Simulation summary

Within r2SCAN+rVV10, Mg2 Te3 Zn1 (Cc) is found to have an incompressibility of 43 GPa. Within r2SCAN, Mg3MoO6 (R-3) is found to have an incompressibility of 146 GPa. Within r2SCAN, Ba5 N7 W2 (P1̄) is found to have an incompressibility of 61 GPa. Within r2SCAN, Cu2 Ga1 In1 Te4 (I4̄) is found to have an incompressibility of 52 GPa. β-cadmium indium selenide (I4̄) was studied in r2SCAN+rVV10, where its incompressibility equals 33 GPa. Within r2SCAN, VNi15Al4 (P4/mmm) is found to have an incompressibility of 210 GPa. O6 Sn3 W1 (R3) was studied in r2SCAN, where its incompressibility equals 26 GPa. Within r2SCAN, Bi1 Sc2 Se1 (R3̄m) is found to have an incompressibility of 73 GPa. Within r2SCAN+rVV10, AuGaTe2 (Ibam) is found to have an incompressibility of 26 GPa. N4 Sr3 U1 (Fmm2) was studied in r2SCAN, where its incompressibility equals 87 GPa. Within r2SCAN, Te4 Ti5 (I4/m) (no spin) is found to have an incompressibility of 70 GPa. Within r2SCAN+rVV10, hcp scandium is found to have an incompressibility of 58 GPa. Experiment gives it a bulk modulus of 56.7 GPa (α, hcp, 300 K). Within r2SCAN+rVV10, rock-salt NaBr (Fm-3m) is found to have an incompressibility of 24 GPa. Experiment gives NaBr (Fm-3m) a bulk modulus of 20.4 GPa (shock wave). Within r2SCAN, Cu1 Rh3 (I4/mmm) is found to have an incompressibility of 249 GPa. Within r2SCAN, B2 ZrPt is found to have an incompressibility of 178 GPa. Within r2SCAN+rVV10, indium gallium zinc oxide (R3m) is found to have an incompressibility of 185 GPa. Within r2SCAN+U, Ce3 O6 V1 (P2₁/c) is found to have an incompressibility of 143 GPa. Within r2SCAN, Ca1 Fe3 O5 (Cmcm) is found to have an incompressibility of 180 GPa. Within r2SCAN+rVV10, Ca1 Ce1 O8 V2 (I4̄m2) is found to have an incompressibility of 124 GPa. Mg2 N4 Si1 Sn1 (I4̄2m) was studied in r2SCAN, where its incompressibility equals 165 GPa. Fe3P (Fm-3m) was studied in r2SCAN, where its incompressibility equals 183 GPa. Measurements on Fe3P (tetragonal schreibersite-type, I-4) find a bulk modulus of 162.4 GPa (300 K, single-crystal and powder XRD in diamond anvil cell). Within r2SCAN, Rh4Ge3As (Pm) is found to have an incompressibility of 178 GPa. Within r2SCAN, Na2Pd3Sn5 (Pnma) is found to have an incompressibility of 70 GPa. Within r2SCAN, Ca1 O6 Sn1 Ti2 (Pmc2₁) is found to have an incompressibility of 122 GPa.